First-principles data

HSE12 gives BaCaO2 (P4/mmm) (remark: without LO-TO splitting) a top zone-centre optical mode of 362 1/cm.
SevenNet-l3i5 (machine-learned potential) predicts that Zn2Si2Bi3Sb (C2) has a formation energy per atom of 0.18 eV atom⁻¹.
DFT-PBEsol predicts that TaWSiC<sub>3</sub> (P3m1, No. 156) has a minimum optical phonon frequency ω<sub>min</sub> at the Γ point (imaginary modes negative) of 71.27 1/cm.
B3PW91 predicts that Al<sub>4</sub>BNP<sub>4</sub> (R3m, No. 160) has a V/N of 16.5 Å^3/atom.
GFN1-xTB (tight binding) gives SiSn (P63mc) (+1% biaxial strain in the (0001) plane) a minimum optical phonon frequency ω<sub>min</sub> at the Γ point (imaginary modes negative) of 21.53 1/cm.
DFT-r2SCAN predicts that InGa<sub>3</sub>BBi<sub>5</sub> (R3m, No. 160) (on the lattice of InGa3BSb5) (remark: without LO-TO splitting) has a top zone-centre optical mode of 523 1/cm.
rVV10 gives TaSe<sub>2</sub>H (R3m, No. 160) (remark: without LO-TO splitting) a top zone-centre optical mode of 1188 1/cm.
DFT-HSE06 gives KTlS3 (Cmc21) (+3.38% shear strain between [001] and [010]) a calculated band-gap energy of 1.77 eV.
DFT-HSE06 predicts that ordered Li<sub>0.5</sub>Na<sub>0.5</sub>AgI<sub>2</sub> (I-42m, No. 121) has a calculated band-gap energy of 3.53 eV.
DFT (LDA) gives GaSi<sub>5</sub> (P-3m1, No. 164) a formation energy per atom of 0.41 eV atom⁻¹.
PET-OMAD-S (machine-learned potential) gives SrPbBr<sub>2</sub>Cl<sub>2</sub> (P-4m2, No. 115) (remark: doubtful: the cell and its end members may not have kept one structure) a SrPbCl<sub>4</sub>–SrPbBr<sub>4</sub> mixing energy (P4/mmm endmembers as reference) of 10.25 meV atom⁻¹.
DFT-r2SCAN predicts that ordered In<sub>0.5</sub>Al<sub>0.5</sub>Sb (R3m, No. 160) (+1.6% uniaxial strain along [11-20]) has an E<sub>strain</sub> of 1.792 meV atom⁻¹ and a σ<sub>uniaxial</sub> (tensile > 0) of 1.105 GPa.
Buckingham (force field) gives TiO2-II (Pbcn) (-1.5% biaxial strain in the (001) plane) an E<sub>strain</sub> of 5.882 meV atom⁻¹ and an avg. in-plane stress (+ = tension) of -6.459 GPa.
DFT-r2SCAN predicts that RhNiCu2 (Pmm2) has a DOS within ~0.2 eV of E<sub>F</sub> of 0.799 states/eV per atom, a mean magnitude of the group velocity on the Fermi surface of 3.182 10⁵ m/s, a spin polarisation of the electronic states near the Fermi level of -47.67 %, a highest spin moment of any atom of 0.739 μ_B, a polarization-averaged intraband plasma energy of 5.409 eV and a direction-averaged ρλ of 8.998 10⁻¹⁶ Ω m².
DFT-r2SCAN predicts that CaAuSb (P6<sub>3</sub>mc, No. 186) has a formation energy per atom of -0.92 eV atom⁻¹.
As measured, unstrained LaGaO3 (Pnma) has a band gap of 4.4 eV. DFT-HSE06 predicts that rhombohedral lanthanum gallate (R-3c, No. 167) (-3% uniaxial strain along [0001], other dimensions held) has a calculated E<sub>g</sub> (direct) of 5.795 eV.
In the lab, unstrained SnS2 (P-3m1) shows a highest zone-centre phonon of 339 cm⁻¹ (single crystal, room-temperature far-infrared reflectivity). BEEF-vdW gives 1T-tin disulfide (+1.6% biaxial strain in the (10-10) plane) (remark: without LO-TO splitting) a top zone-centre optical mode of 326 1/cm.
rVV10 gives ordered Ba<sub>0.5</sub>Sr<sub>0.5</sub>PtGaSn<sub>2</sub> (Amm2, No. 38) (remark: doubtful: it includes the strain energy of another functional's geometry) a formation energy per atom of -0.64 eV atom⁻¹.
DFT-HSE06 predicts that ordered LaBr<sub>2</sub>I<sub>0.5</sub>Cl<sub>0.5</sub> (Amm2, No. 38) (at 1 GPa) has a calculated band-gap energy of 3.32 eV.
DFT-PBEsol gives Ni2PdIn (P4/mmm) a DOS within ~0.2 eV of E<sub>F</sub> of 0.998 states/eV per atom, a spin polarisation of the electronic states near the Fermi level of -45.30 %, an isotropic shear modulus μ (Hill approximation) of 65.02 GPa, a modulus of elasticity (Hill average) of 173.5 GPa, an elastic stiffness constant C<sub>11</sub> of 232.5 GPa and an elastic stiffness constant C<sub>12</sub> of 150.7 GPa.
In the lab, MgCO3 (R-3c) at ambient pressure shows a C44 of 59.7 GPa (Brillouin spectroscopy) and a Debye temperature of 746.8 K (single crystal, 298 K, from elastic constants, Hill average from single-crystal elastic constants, ultrasonic pulse). In the lab, MgCO3 (calcite type, R-3c) at ambient pressure shows a longitudinal speed of sound of 8.241 km/s (298 K, Hill average from measured single-crystal stiffnesses, ultrasonic pulse). In the lab, MgCO3 (magnesite, R-3c) at ambient pressure shows a Poisson's ratio of 0.247 and a transverse speed of sound of 4.75 km/s. PET-OMAD-S (machine-learned potential) gives magnesite (magnesium carbonate) (R-3c, No. 167) (at 5 GPa) an elastic stiffness constant C<sub>44</sub> of 66.02 GPa, a ν<sub>VRH</sub> of 0.254, an isotropic aggregate V<sub>P</sub> of 8.788 km s⁻¹, a v<sub>t</sub> (polycrystal) of 5.050 km s⁻¹ and a Debye temperature from elastic wave velocities of 805.1 K.
DFT-HSE06 gives ordered SnS<sub>0.2</sub>Se<sub>0.8</sub> (C2/m, No. 12) a V/N of 26.6 Å^3/atom.
DFT-r2SCAN gives ScZnGa<sub>5</sub> (P4/mmm, No. 123) a V/N of 17.6 Å^3/atom.
revM06 gives BaPbMgO<sub>2</sub>Br<sub>2</sub> (Cm, No. 8) a calculated band-gap energy of 5.52 eV.
DFT-r2SCAN predicts that Hf<sub>4</sub>N (Pm-3m, No. 221) (-2.25% uniaxial strain along [001]) has a minimum optical phonon frequency ω<sub>min</sub> at the Γ point (imaginary modes negative) of 105.9 1/cm.
r2SCAN+D3(BJ) gives LuHAt<sub>2</sub> (P6<sub>3</sub>/mmc, No. 194) (at 4 GPa) a minimum optical phonon frequency ω<sub>min</sub> at the Γ point (imaginary modes negative) of 19.88 1/cm.
DFT-r2SCAN predicts that LiNbOsPb (F-43m, No. 216) has a calculated E<sub>g</sub> (direct) of 1.469 eV.
DFT (LDA) predicts that BaMgSbH (P3m1, No. 156) has a hole eff. mass (directional harmonic avg.) of 0.488 mₑ.
r2SCAN+D3(BJ) gives P2S3 (Pnma) a minimum optical phonon frequency ω<sub>min</sub> at the Γ point (imaginary modes negative) of -106.4 1/cm.
PET-OMAD-S (machine-learned potential) predicts that Ca<sub>2</sub>Pt<sub>5</sub>AuAl<sub>4</sub> (Cmmm, No. 65) has a V/N of 17.7 Å^3/atom.
DFT-HSE06 gives TaRh<sub>2</sub>Al (Fm-3m, No. 225) a formation energy per atom of -0.88 eV atom⁻¹.
DFT-PBEsol predicts that CaRhCl6 (R-3m) (remark: doubtful) has a V/N of 30.0 Å^3/atom.